Computed values

We ran HSEsol on the (110) surface of YScAgCu [P4mm] (11.9 Å film) and found that its work function is 3.41 eV.

When Co$_4$PdPt$_3$ [Cm] is calculated with PET-OMat-S (machine-learned potential), the volume is 13.4 Å³ per atom.

When a (101)-oriented surface of Zr$_4$RuRh [P4/mmm] (15.6 Å thick film) is calculated with LDA (remark: doubtful: it includes the strain energy of another functional's geometry), the surface energy is 2.18 J/m².

We ran LDA on Ir$_{\mathrm{Si}}$ (4-fold site) in BaSi$_4$O$_9$ [P-6c2] (sublattice concentration 1/8) and found that its calculated gap between filled and empty levels is 0.401 eV.

When BaBe2ZnB2O6F2 [P-3, no. 147] is calculated with HSE06, the energy of formation is -2.83 eV per atom.

When ZrSSe [P2/m] is calculated with LDA (VWN), the calculated smallest direct gap is 0.535 eV.

When a (110)-oriented surface of Y$_5$Ru$_4$Ni [P4/mmm] (7.1 Å thick film) is calculated with r2SCAN+rVV10, the surface energy is 1.93 J/m².

When Ge$_{\mathrm{Co}}$ in Co$_2$HfSi$_2$ [I4/mmm] (sublattice concentration 1/10) is calculated with r2SCAN+rVV10, the substitution energy is 2.61 eV.

We ran PBEsol+D3(BJ) on Rb substituting for Ba in NiAs-type BaO [P63/mmc] (1 in 18) and found that its net spin moment of the cell is 0.926 μB and its largest spin moment on one atom is 0.061 μB.

When In$_6$AlAs$_6$Sb [R3m] is calculated with optB88-vdW (remark: doubtful: it includes the strain energy of another functional's geometry), the energy of formation is -0.20 eV per atom.

We ran r²SCAN on V$_{\mathrm{Hf}}$[0] (next to 4 C and 2 N) in HfZrCN [P4mm] (48-atom supercell) and found that its density of states within about 0.4 eV of the Fermi level is 0.216 states/eV per atom.

We ran r²SCAN on IrNiSi [F-43m] and found that its density of states within about 0.4 eV of the Fermi level is 0.388 states/eV per atom.

We ran PBEsol on a (110)-oriented surface of PtPd$_8$As$_2$ [C2/m] (7.7 Å thick film) and found that its surface energy is 1.57 J/m².

We ran PBEsol+DMFT on a (111)-oriented surface of Co$_3$Ni [Pm-3m] (6.0 Å thick film) and found that its largest lasting moment of a d shell in the paramagnet is 1.143 μB, its largest instantaneous moment of a d shell is 1.726 μB and its mass enhancement of the quasiparticles is 2.889.

We ran LDA on CaZrN$_2$ [Imma] and found that its density of states within about 0.4 eV of the Fermi level is 0.140 states/eV per atom.

We ran HISS on Sb$_6$Se$_4$Te$_5$ [C2/m] and found that its calculated smallest direct gap is 0.268 eV.

When a neutral Se vacancy (site 3 of 5) in Ga6TeSe5 [P3m1] (36-atom cell) is calculated with r2SCAN+D3(BJ), the mean outward shift of the defect site's first shell of neighbours is -0.291 Å and the largest shift of a host atom is 0.291 Å.

We ran r2SCAN+D3(BJ)+SOC on the (100) surface of CeCu2Si2 [I4/mmm] (6.0 Å film) and found that its density of states within about 0.2 eV of the Fermi level is 1.587 states/eV per atom.

When a (010)-oriented surface of SrY$_2$Te$_4$ [Cmcm] (14.2 Å thick film) is calculated with PET-OMat-S (machine-learned potential), the surface energy is 0.81 J/m².

We ran HISS on a (110)-oriented surface of V$_3$Au$_2$ [I4/mmm] (8.6 Å thick film) and found that its density of states within about 0.2 eV of the Fermi level is 0.619 states/eV per atom.

When a (101)-oriented surface of alpha-copper(I) tetrabromoaluminate (15.0 Å thick film) is calculated with HSE12, the calculated band gap is 4.57 eV. When bulk CuAlBr4 (P-42c) is measured, the optical gap is 4.39 eV (powder, diffuse reflectance onset).

We ran r2SCAN+SOC on V$_{\mathrm{Ag}}$[0] (next to 2 Ag, 3 Hf and 6 Zn) in HfAgZn [P-62m] (27-atom supercell) and found that its density of states within about 0.4 eV of the Fermi level is 0.622 states/eV per atom.

When a two-dimensional (2D) nanosheet of Nb$_2$RhS$_6$ [C2/m] (1L) is calculated with LDA, the density of states within about 0.2 eV of the Fermi level is 0.329 states/eV per atom.

When Sb$_{\mathrm{Ga}}$[0] (site 1 of 2) in ordered In$_{0.5}$Ga$_{0.5}$Sb [R3m] (32-atom supercell, referenced to the pure elements) is calculated with PET-OMAD-S (machine-learned potential), the defect formation energy is 1.01 eV.

We ran HSE06 on V$_{\mathrm{Cd}}$[0] (next to 2 S and 2 Se) in ordered CdS$_{0.25}$Se$_{0.75}$ [Pmm2] (32-atom supercell, referenced to the pure elements) (remark: doubtful: it includes the strain energy of another functional's geometry) and found that its defect formation energy is 4.77 eV.

When S$_{\mathrm{O}}$ (site 2 of 2) in Mg$_2$VO$_3$ [Immm] (sublattice concentration 1/18) is calculated with r²SCAN, the net spin moment of the cell is 0.000 μB and the largest spin moment on one atom is 2.298 μB.

We ran HSE06 on Ag$_2$BiO$_4$ [I4$_1$/a] (remark: doubtful: it includes the strain energy of another functional's geometry) and found that its energy of formation is -0.23 eV per atom.

When Mg$_2$CdZn$_2$S$_5$ [I-4m2] is calculated with HSE06, the lattice constant a is 3.960 Å and the lattice constant c is 28.17 Å.

We ran PBEsol on a (100)-oriented surface of LaCoNiAs$_2$ [I-4m2] (4.1 Å thick film) and found that its surface energy is 1.11 J/m².

When EuMgAl$_3$ [F222] is calculated with PBEsol, the lattice constant a is 6.109 Å, the lattice constant b is 6.121 Å, the lattice constant c is 11.64 Å, the density is 3.927 g/cm³, the mean distance to the nearest neighbour is 2.757 Å and the mean distance from Mg to its 8 nearest neighbours is 2.888 Å.

We ran r²SCAN on Co$_{\mathrm{Pd}}$ in Cu3Au-type PdCu$_3$ (sublattice concentration 1/8) (remark: doubtful) and found that its net spin moment of the cell is 1.956 μB.

When V$_{\mathrm{C}}$[0] (site 3 of 7) in Ti$_2$Nb$_3$Ta$_2$C$_7$ [Cm] (42-atom supercell) is calculated with HSE06, the density of states within about 0.4 eV of the Fermi level is 0.262 states/eV per atom.